{"formula": "Ru3Co2Al5", "sg": "C2/m, #12", "xc": "PET-OMat-S (machine-learned potential)", "bulk modulus [GPa]": 186}
{"formula": "NiAlCo", "sg": "P3m1", "xc": "DFT-PBEsol", "DOS near E_F (about ±0.4 eV) [states/eV per atom]": 1.025, "maximum site-projected spin moment [μB]": 0.978}
{"formula": "ScTeCl", "case": "sheet, +3% biaxial strain in its plane", "xc": "PET-MAD-S 1.6 (machine-learned potential)", "lowest zone-centre optic mode frequency (negative when imaginary) [cm-1]": 115.2}
{"formula": "tiemannite (mercury selenide)", "case": "(001) plane strained biaxially by +0.75%", "xc": "DFT-PBEsol", "lowest zone-centre optic mode frequency (negative when imaginary) [cm-1]": 122.3}
{"formula": "K2NiF4-type strontium orthotitanate", "case": "at a pressure of 5 GPa", "xc": "DFT-PBEsol", "remark": "without LO-TO splitting", "highest optical phonon frequency at Γ [cm-1]": 590, "observed": "Sr2TiO4 (I4/mmm) at ambient pressure: highest zone-centre phonon 578 cm⁻¹ (powder, Raman)"}
{"formula": "LaPb2TaO6", "sg": "Pmm2, #25", "xc": "HSE06@PBE", "calculated E_gap [eV]": 3.00}
{"formula": "Co2NiSi6", "sg": "P-3m1, #164", "case": "at a pressure of 8 GPa", "xc": "MACE-MPA-0 (machine-learned potential)", "mean atomic volume [Å³ per atom]": 12.6}
{"formula": "Ta3CN2", "sg": "Amm2", "case": "-3.6% biaxial strain in the (001) plane, other dimensions held", "xc": "DFT-PBEsol", "calculated E_gap [eV]": 0.00}
{"formula": "Co4NiRuCu2", "sg": "P2/m, #10", "xc": "DFT-PBEsol", "DOS near E_F (about ±0.2 eV) [states/eV per atom]": 1.260, "spin polarisation near the Fermi level [%]": -50.51, "maximum site-projected spin moment [μB]": 1.671}
{"formula": "Nb3V3Ru2", "sg": "R3m, #160", "xc": "PET-OMat-S (machine-learned potential)", "G_Hill [GPa]": 71.96, "Hill-averaged Young's modulus [GPa]": 193.7, "elastic stiffness c11 [GPa]": 299.5, "elastic stiffness c12 [GPa]": 155.9, "elastic stiffness c13 [GPa]": 173.2, "elastic stiffness c33 [GPa]": 282.5}
{"formula": "delafossite cuprous chromite", "xc": "DFT-PBE", "remark": "not the ground state", "hole eff. mass (directional harmonic avg.) [m_0]": 2.713, "maximum site-projected spin moment [μB]": 2.844, "observed": "ordered moment 2.8 μB (single crystal, for Cr, 5 K, neutron diffraction)"}
{"formula": "ZnHgSeTe", "sg": "P3m1", "xc": "DFT (r2SCAN)", "mean atomic volume [Å³ per atom]": 28.9}
{"formula": "HfTa2C3", "sg": "P2/m, #10", "xc": "PET-OMAD-S (machine-learned potential)", "ΔE_f [eV/atom]": -0.83}
{"formula": "Ga2AlBAs4", "sg": "Pm, #6", "case": "ε_[100] = +1.5%, uniaxial", "xc": "PBE+D3(BJ)", "hole eff. mass (directional harmonic avg.) [m_0]": 0.138, "elastic strain energy [meV atom⁻¹]": 1.459, "σ (uniaxial, tension positive) [GPa]": 1.572}
{"formula": "CaNb2O6 (calcium metaniobate)", "sg": "P42/mnm, #136", "case": "(001) plane strained biaxially by -3.6%", "xc": "hybrid DFT (HSE06)", "calculated minimum direct band gap [eV]": 3.800}
{"formula": "Na3Li3CdBr8", "sg": "C2/m, #12", "case": "(100) plane strained biaxially by -1.5%", "xc": "DFT-PBEsol", "first-shell Li bond distance (max.) [Å]": 2.848, "relative change in the (100) interplanar spacing [%]": 1.133}
{"formula": "FeCoPt", "sg": "Imm2, #44", "case": "ε_[010] = +2%, uniaxial", "xc": "CHGNet 0.3.0 (machine-learned potential)", "remark": "doubtful: it relaxed to a cell whose proportions differ from the given one's by over 8%", "elastic strain energy [meV atom⁻¹]": 0.343, "σ (uniaxial, tension positive) [GPa]": 0.299}
{"formula": "GaAlN2", "sg": "Pmc21", "xc": "DFT (LDA)", "ΔE relative to the Pm configuration [meV atom⁻¹]": 0.036}
{"formula": "Sc2GaN3", "sg": "I4/mmm, #139", "xc": "PET-MAD-S 1.6 (machine-learned potential)", "bulk modulus [GPa]": 199}
{"formula": "Sr2InNbO6", "sg": "P4/mmm", "xc": "optB86b-vdW", "remark": "doubtful: the gap is so narrow that the bands may be crossed or inverted", "calculated minimum direct band gap [eV]": 1.748}
{"formula": "Y3Pt4", "sg": "R-3, #148", "xc": "DFT-PBEsol", "mean atomic volume [Å³ per atom]": 19.9}
{"formula": "WVO4", "sg": "I-4m2, #119", "case": "at a pressure of 5 GPa", "xc": "DFT-PBE", "DOS near E_F (about ±0.2 eV) [states/eV per atom]": 0.325}
{"formula": "Mo3ReS8", "sg": "P-6m2, #187", "xc": "DFT (LDA)", "DOS near E_F (about ±0.4 eV) [states/eV per atom]": 0.264}
{"formula": "GaAl2As3", "sg": "Cmcm, #63", "case": "at a pressure of 6 GPa", "xc": "MS2", "DOS near E_F (about ±0.4 eV) [states/eV per atom]": 0.329}